Computed values

PBEsol run on Fe5BGe2 (I4/mcm), +1% biaxial strain in the (100) plane finished: c-axis lattice parameter = 4.514 Å, density ρ = 8.212 g/cm^3, average nearest-neighbor distance = 2.227 Å, min. Fe–1NN distance = 2.170 Å, longest center-to-vertex distance in the Fe coordination polyhedron = 2.371 Å, lattice strain Δd/d0 of the (100) planes = -0.736 %
HSE06 run on MgCd2HgS4 (I-42m), uniaxial [100] strain of +1.6% finished: c-axis lattice parameter = 11.64 Å, density ρ = 4.810 g/cm^3, average nearest-neighbor distance = 2.492 Å, min. Mg–1NN distance = 2.453 Å, longest center-to-vertex distance in the Mg coordination polyhedron = 2.453 Å, mean transverse strain ε_trans = -0.654 %
r2SCAN run on ZrTa2C3 (I4/mmm), uniaxial [100] strain of -1.2% finished: c-axis lattice parameter = 13.62 Å, density ρ = 11.64 g/cm^3, average nearest-neighbor distance = 2.238 Å, min. Ta–1NN distance = 2.225 Å, longest center-to-vertex distance in the Ta coordination polyhedron = 2.269 Å, mean transverse strain ε_trans = 0.273 %
r2SCAN run on C14 TaCo2, uniaxial [11-20] strain of +4.5% finished: c-axis lattice parameter = 7.625 Å, density ρ = 13.12 g/cm^3, average nearest-neighbor distance = 2.470 Å, min. Co–1NN distance = 2.346 Å, longest center-to-vertex distance in the Co coordination polyhedron = 2.466 Å, mean transverse strain ε_trans = -1.163 %; vs lab value: unstrained TaCo2 (α, MgZn2 type, P63/mmc): a = 4.797, c = 7.827 Å (X-ray diffraction), density 12.73 g/cm³ (X-ray density, X-ray diffraction)
r2SCAN+D3(BJ) run on Hf3Te2 (I4/mmm), uniaxial [100] strain of +0.75% finished: c-axis lattice parameter = 18.17 Å, density ρ = 10.64 g/cm^3, average nearest-neighbor distance = 2.935 Å, min. Te–1NN distance = 2.914 Å, longest center-to-vertex distance in the Te coordination polyhedron = 3.020 Å, mean transverse strain ε_trans = -0.256 %; vs lab value: unstrained Hf3Te2 (I4/mmm): a = 3.684, c = 17.901 Å (cell quoted from ICSD entry 75936)
r2SCAN run on LaIrAs (I41md), uniaxial [100] strain of -1.5% finished: c-axis lattice parameter = 15.02 Å, density ρ = 10.19 g/cm^3, average nearest-neighbor distance = 2.707 Å, min. La–1NN distance = 3.200 Å, longest center-to-vertex distance in the La coordination polyhedron = 3.335 Å, mean transverse strain ε_trans = 0.535 %
r2SCAN run on Ca2NiAu3Ga4 (P-4m2), +3.6% biaxial strain in the (100) plane finished: c-axis lattice parameter = 11.23 Å, density ρ = 8.528 g/cm^3, average nearest-neighbor distance = 2.686 Å, min. Ga–1NN distance = 2.474 Å, longest center-to-vertex distance in the Ga coordination polyhedron = 2.680 Å, lattice strain Δd/d0 of the (100) planes = -4.953 %
r2SCAN run on CrAu6In (P4/mmm), AFM, alternating (100) planes finished: c-axis lattice parameter = 8.314 Å, density ρ = 15.73 g/cm^3, average nearest-neighbor distance = 2.876 Å
r2SCAN run on WRhNi2 (I4/mmm), -0.5% biaxial strain in the (100) plane finished: c-axis lattice parameter = 7.435 Å, density ρ = 13.48 g/cm^3, average nearest-neighbor distance = 2.588 Å, min. W–1NN distance = 2.588 Å, longest center-to-vertex distance in the W coordination polyhedron = 2.618 Å, lattice strain Δd/d0 of the (100) planes = 0.615 %
PBEsol run on In2PbFeCl6 (R-3), uniaxial [11-20] strain of -0.8% finished: c-axis lattice parameter = 16.82 Å, density ρ = 4.344 g/cm^3, average nearest-neighbor distance = 2.604 Å
PBEsol run on Pt3PdIn2 (P4/mmm) (remark: doubtful) finished: c-axis lattice parameter = 11.10 Å
PBEsol run on CuGaTi2O6 (R3), -1.2% biaxial strain in the (10-10) plane finished: c-axis lattice parameter = 13.50 Å, density ρ = 5.432 g/cm^3, average nearest-neighbor distance = 1.898 Å, min. Ti–1NN distance = 1.876 Å, longest center-to-vertex distance in the Ti coordination polyhedron = 2.102 Å, lattice strain Δd/d0 of the (10-10) planes = 1.157 %
PBEsol run on TaNbCo4 (P63mc), no spin (remark: doubtful) finished: c-axis lattice parameter = 7.657 Å
r2SCAN run on BaZrAs2 (P63/mmc), (10-10) in-plane biaxial strain of +1% finished: c-axis lattice parameter = 14.96 Å, density ρ = 5.792 g/cm^3, average nearest-neighbor distance = 2.902 Å, min. As–1NN distance = 2.783 Å, longest center-to-vertex distance in the As coordination polyhedron = 2.800 Å, lattice strain Δd/d0 of the (10-10) planes = -0.813 %
r2SCAN run on stannite Cu2ZnGeSe4 (I-42m), +1% biaxial strain in the (100) plane finished: c-axis lattice parameter = 11.30 Å, density ρ = 5.497 g/cm^3, average nearest-neighbor distance = 2.412 Å, min. Zn–1NN distance = 2.482 Å, longest center-to-vertex distance in the Zn coordination polyhedron = 2.482 Å, lattice strain Δd/d0 of the (100) planes = -1.191 %; vs lab value: unstrained Cu2ZnGeSe4 (stannite, I-42m): a = 5.61, c = 11.047 Å (300 K); unstrained Cu2ZnGeSe4 (tetragonal stannite, I-42m): density 5.5 g/cm³ (observed)
HSE06 run on stannite Cu2HgSiTe4, uniaxial [100] strain of +1% finished: c-axis lattice parameter = 11.87 Å, density ρ = 6.356 g/cm^3, average nearest-neighbor distance = 2.593 Å, min. Cu–1NN distance = 2.594 Å, longest center-to-vertex distance in the Cu coordination polyhedron = 2.595 Å, mean transverse strain ε_trans = -0.342 %; vs lab value: unstrained Cu2HgSiTe4 (stannite, I-42m): a = 6.092, c = 11.831 Å (300 K), density 6.551 g/cm³ (300 K, X-ray)